First-principles data

formula; symmetry; system; theory; remark; result; measured
zinc aluminum selenide; I-42m; (101) facet, 14.6 Å thick film; sX-LDA; -; conduction band minimum below the vacuum level 4.1 eV; -
Y2CuAgSe4; Pm; -; PET-OMat-S (machine-learned potential); -; "Hill-averaged shear modulus GH 21.93 GPa; Young's modulus E in the Hill approximation 57.09 GPa; frequency of the highest optical mode at Γ in the computed cell 202.0 cm⁻¹; ΔE_mix vs. P2/m YCuSe2 and P2/m YAgSe2 12.28 meV atom⁻¹; Poisson's ratio (Hill) 0.302; polycrystalline longitudinal sound velocity 3.734 km/s"; -
NbAgIn2; P4/mmm; Cu(Ag), substitution level 1/8; SevenNet-l3i5 (machine-learned potential); -; substitutional energy 0.1 eV; -
ScBiFe2O6; R3; Co(Fe) (site 2 of 2), 7.14% Co doping; PBEsol; -; "N(E) within ~0.4 eV of EF 0.457 states/eV per atom; spin polarisation near the Fermi level -88.20 %; total spin moment ms of the cell 41 μ_B; maximum spin magnetic moment on a single atom 3.352 μ_B"; -
CsLi2Br3; P-4m2; Se substituting for Br (4-fold site), 1 in 24; HSE06; -; substitutional energy 2.8 eV; -
chalcopyrite cadmium tin arsenide; I-42d; Ga(Cd), substitution level 1/8; r2SCAN; -; calculated gap between the highest occupied and lowest unoccupied levels 0.000 eV; -
NiCu2Al2; -; thin film exposing the (010) face, film thickness ca. 7 Å, Miller indices {001} referred to the underlying tetragonal lattice; PBEsol; -; "lattice parameter along the a axis 5.839 Å; b lattice parameter 8.193 Å; mean nearest-neighbour distance 2.465 Å; thickness d from the bottommost to the topmost atom 5.318 Å"; -
Na2PdS2; Cmc2_1; Se(S) (5-fold site), substitution level 1/20; HSE06; -; "calculated largest energy gap near the Fermi level 2.021 eV; calculated gap between the highest occupied and lowest unoccupied levels 2.021 eV"; -
GdMnSi; P4/nmm; -; PBEsol; -; "lattice parameter along the a axis 3.903 Å; c-axis lattice parameter 7.062 Å; mass density 7.417 g/cc; mean nearest-neighbour distance 2.568 Å; mean interatomic distance between manganese and its 4 nearest neighbouring atoms 2.395 Å"; a = 4.016, c = 7.16 Å (polycrystal, powder X-ray diffraction)
Sc3Ga2Al3N8; P3m1; Fe substituting for Ga (site 2 of 2), 1 in 6; r2SCAN; -; "total spin moment ms of the cell 5 μ_B; maximum spin magnetic moment on a single atom 3.783 μ_B"; -
TiFe2Al; Fm-3m; (110) surface, 8.1 Å film; PBEsol; -; "mean nearest-neighbour distance 2.439 Å; slab thickness d between the centres of the outermost atoms 6.375 Å; shortest interatomic distance 2.414 Å"; -
Rh3Si; I4/mcm; -; PBEsol; without LO-TO splitting; ω_max(Γ) 407 cm⁻¹; -